Computed values

We ran rev-vdW-DF2 on AlB2-type titanium diboride and found that its mean atomic volume is 8.5 A^3/atom. Experiment gives it a volume of 8.55 Å³/atom (diffraction).
We ran SevenNet-l3i5 (machine-learned potential) on TiZrSiGe (space group Pm) (uniaxially strained by -0.8% along [010]) and found that its mean atomic volume is 17.1 A^3/atom.
When GaAlPSb (space group R3m) is calculated with PET-OMAD-S (machine-learned potential), the mean atomic volume is 24.4 A^3/atom.
We ran GGA-PBEsol on Mn2PdCo3 (space group P3m1) and found that its mean atomic volume is 11.2 A^3/atom.